Computed values

With HSE06+D3, we obtain for Ir2SeSF2 (Pm, #6) a volume of 16.7 Å^3/atom. With r2SCAN+D3(BJ), we obtain for Bi3SbSe3Te3 (R3m, #160) a volume of 31.3 Å^3/atom. Calculations on BaMgAg2V2O8 (P-3, #147) (+2.25% [1-100] uniaxial strain) with HSE12s yield a volume of 13.6 Å^3/atom. With r2SCAN+rVV10+SOC, we obtain for Cd3HgS2Te2 (P3m1) (+1% uniaxial strain along [0001]) a volume of 29.7 Å^3/atom. Calculations on NbV2Al (I4/mmm, #139) with PET-OMat-S (machine-learned potential) yield a VRH shear modulus G of 46.31 GPa, an aggregate Young's modulus Y (VRH) of 125.9 GPa, an ω_max(Γ) of the simulation cell of 340.3 cm-1, a mixing enthalpy with respect to P4/mmm V3Al and P4/mmm Nb3Al of 54.93 meV per atom, a Voigt-Reuss-Hill Poisson ratio ν_VRH of 0.359 and a longitudinal sound speed in the polycrystalline material of 5.919 km/s. With r2SCAN+rVV10, we obtain for Li2Bi2O2SSe (P4mm, #99) a density ρ of 7.075 g/cm^3, a mean nearest-neighbour (NN) spacing of 2.379 Å, a unit-cell edge length a of 3.925 Å, a c lattice constant of 8.757 Å and an average distance from the Li site to its 8 nearest neighbors of 2.623 Å. Calculations on Mg3BN3 (P4/mmm) (at 5 GPa) with r2SCAN yield a C33 of 320.6 GPa, a C44 of 20.06 GPa and a Voigt-Reuss-Hill Poisson ratio ν_VRH of 0.327. With WC, we obtain for Ba4AsSe2Cl (P2/m, #10) a computed VBM–CBM gap of 0.52 eV. With r2SCAN, we obtain for Mg2In2O5 (R3m, #160) (uniaxial ε_[0001] = +3%, ε⊥ = 0) (remark: without LO-TO splitting) a maximum zone-center phonon frequency (no LO-TO splitting) of 680 cm-1. With PBEsol, we obtain for TaMo3 (P4/nmm, #129) a volume of 15.8 Å^3/atom. With r2SCAN+rVV10, we obtain for antiperovskite Sr3PbO (Pm-3m, #221) (under biaxial strain of +2% in the (110) plane) a strain energy per atom of 7.399 meV per atom and an average of the two in-plane principal stresses (tension taken as positive) of 2.123 GPa. With r2SCAN, we obtain for Cd2SiS4 (I-42m, #121) (+2% [100] uniaxial strain) a computed lowest direct bandgap of 3.007 eV. With LAK, we obtain for 1T-PtSe2 (P-3m1) (+1.5% uniaxial strain along [11-20], other dimensions held) an average DOS within approximately ±0.2 eV of the Fermi level of 0.082 states/eV per atom. With LDA, we obtain for H4PbNCl3 (R3) (+3.38% shear strain between [1-100] and [0001]) a computed VBM–CBM gap of 2.47 eV. With HSE03, we obtain for K6Cd3O (C2/m) a volume of 40.6 Å^3/atom. Calculations on PbSi8C (R3m, #160) with GFN1-xTB (tight binding) yield an average DOS within approximately ±0.2 eV of the Fermi level of 0.292 states/eV per atom. With PBEsol, we obtain for LaLiSTe (R-3m, #166) (under biaxial strain of +1.5% in the (10-10) plane) a lowest zone-center optical phonon frequency (negative if imaginary) of 51.08 cm-1. With r2SCAN, we obtain for Nb10SnPb (C2/m, #12) a volume of 18.7 Å^3/atom. Calculations on Ba2FeO3 (Immm, #71) with r2SCAN yield a magnetic moment per atom of 0.66 μB/atom. Calculations on RbNaAg2Se2 (P-3m1) with HSE06 yield a computed lowest direct bandgap of 0.949 eV. With evGW@r2SCAN, we obtain for SnGeO3 (R-3, #148) a computed VBM–CBM gap of 3.85 eV. With PBEsol+DMFT, we obtain for Sc4Mn5RuSn2 (C2/m) a computed VBM–CBM gap of 0.00 eV. With PET-OMat-S+D3(BJ) (machine-learned potential), we obtain for CsRbNa2Se2 (P4mm) a formation energy per atom of -1.15 eV per atom. With PET-OMAD-S (machine-learned potential), we obtain for silver(I) arsenate (P-43n, #218) (under biaxial strain of +2% in the (001) plane) (remark: without LO-TO splitting) a maximum zone-center phonon frequency (no LO-TO splitting) of 727 cm-1. Calculations on InAlBSb3 (P3m1) with PBEsol yield a formation energy per atom of 0.28 eV per atom. With r2SCAN, we obtain for Ag4ZrTe3S (Cm, #8) a formation energy per atom of -0.47 eV per atom. With MS1, we obtain for In3Ga2B2P7 (R3m, #160) a computed lowest direct bandgap of 0.348 eV. Calculations on MgAu4Sn (F-43m, #216) with HSE06 yield a volume of 19.9 Å^3/atom. With HSE06, we obtain for Sn3NO4F3 (R3, #146) (at 10 gigapascals) (remark: doubtful: two programs disagree under PBEsol) a computed lowest direct bandgap of 2.130 eV. Calculations on ScCoC2 (Amm2) with optB88-vdW yield a volume of 10.5 Å^3/atom. Calculations on Ni3CuSi2 (P6/mmm, #191) with PBEsol (remark: without LO-TO splitting) yield a maximum zone-center phonon frequency (no LO-TO splitting) of 433 cm-1. With HSE06+D3, we obtain for carbonyl sulfide (R3m, #160) (at 4.5 gigapascals) (remark: without LO-TO splitting) a maximum zone-center phonon frequency (no LO-TO splitting) of 2093 cm-1. As measured, COS (R3m) has a highest zone-centre phonon of 2004 cm⁻¹ (film, 65 K, infrared transmission at normal incidence).